[r2SCAN] NbNiSi2Zr(100) surface (C2/m), 8.7 Å slab: average DOS within approximately ±0.2 eV of the Fermi level = 0.680 states/eV per atom
[SevenNet-l3i5 (machine-learned potential)] Cl6LiRbTe (P312), neutral Li self-interstitial, 27-atom simulation cell, with respect to the elemental phases: defect formation energy = -2.72 eV
[DD-r2SCANH] Ba2BiLuO6 (C2/m), neutral missing Ba atom, 30-atom host supercell: computed electronic gap between occupied and empty levels = 0.000 eV, total spin moment per cell = 2 μ_B, highest spin magnetic moment among all atomic sites = 0.186 μ_B
[r2SCAN] WMo5Ir4Pt2 (Pmm2), neutral W-on-Pt antisite (site 1 of 2), 48-atom cell, from the pure elements: defect formation energy = 1.53 eV
[MACE-MPA-0 (machine-learned potential)] Co4CrFe (P-1): incompressibility = 190 GPa
[HSE06] epsilon-MoO3, Pt on the Mo site, 25% Pt-doped: computed max. energy gap near EF = 0.717 eV, computed electronic gap between occupied and empty levels = 0.717 eV, total spin moment per cell = 2 μ_B, highest spin magnetic moment among all atomic sites = 1.092 μ_B [experimental value: undoped MoO3 (orthorhombic alpha-MoO3, Pnma): band gap 3.2 eV]
[HSE06] IrNi2 (I4/mmm): C33 = 285.6 GPa, C44 = 194.1 GPa, Hill-averaged Poisson ratio = 0.318
[HSE06] Au2CuSn3 (P312), neutral Sn self-interstitial, 36-atom host supercell: average DOS within approximately ±0.4 eV of the Fermi level = 0.301 states/eV per atom
[r2SCAN0] Al2CaO6Si (Cc), Sb on the Si site, substitution level 1/4 (remark: doubtful): computed max. energy gap near EF = 2.943 eV
[PBEsol] hexagonal Laves phase Be2Re: computed energy band gap = 0.00 eV
[LDA] Al3Hf2Ni (P63/mmc), neutral Al antisite on the Ni site, 36-atom host supercell: average DOS within approximately ±0.4 eV of the Fermi level = 0.773 states/eV per atom
[LDA] CrMn2Si(110) surface (Fm-3m), 3.9 Å slab (remark: doubtful: it includes the strain energy of another functional's geometry): surface formation energy = 3.11 J m⁻²
[PET-OMat-S (machine-learned potential)] Bi2O2Te (I4/mmm), Lu on the Bi site, substitution level 1/10: substitutional energy = -5.16 eV
[PBEsol+SOC] Os2PuSi2 (I4/mmm): average DOS within approximately ±0.2 eV of the Fermi level = 1.529 states/eV per atom, highest spin magnetic moment among all atomic sites = 4.331 μ_B, maximum absolute m_orb over all atomic sites = 2.738 μ_B
[r2SCAN+SOC] Ag2S3Sb(010) surface (Imm2), 11.8 Å slab (remark: doubtful): work function Φ = 5.46 eV
[HSE06] Al3Ca3Sn2Zn (P31m), neutral Zn self-interstitial, 27-atom simulation cell, with respect to the elemental phases (remark: doubtful: it includes the strain energy of another functional's geometry): defect formation energy = 1.86 eV
[PBEsol] Br6Cs2Ta (Fm-3m), neutral missing Ta atom, 36-atom host supercell: average DOS within approximately ±0.4 eV of the Fermi level = 0.537 states/eV per atom
[r2SCAN] In3Se4 (P-43m): average DOS within approximately ±0.4 eV of the Fermi level = 0.327 states/eV per atom, Hill-averaged shear modulus GH = 2.97 GPa, Young's modulus (Voigt–Reuss–Hill average) = 8.61 GPa, C11 = 30.24 GPa, C12 = 27.14 GPa, C44 = 4.58 GPa
[PET-OMat-S (machine-learned potential)] FeK2O6Ru (R3m): V/N = 14.9 A^3/atom
[PBEsol+DMFT] Co3Rh(0001) surface (P63/mmc), 8.1 Å slab: computed energy band gap = 0.00 eV
[r2SCAN] YPt2B (P3212), Ni substituting for Pt, 1 in 18: cell length a = 5.316 Å, lattice parameter c = 7.914 Å, average nearest-neighbor distance at the 2-coordinate dopant site = 1.970 Å, ΔV/V (per-atom volumes) = -0.909 %
[r2SCAN] CdNiPd10 (C2/m): V/N = 15.0 A^3/atom
[r2SCAN] Hg2U(10-10) surface (P6/mmm), 8.8 Å slab: magnetic moment per atom = 1.30 μB per atom
[r2SCAN] KUF6 (R-3): computed energy band gap = 2.10 eV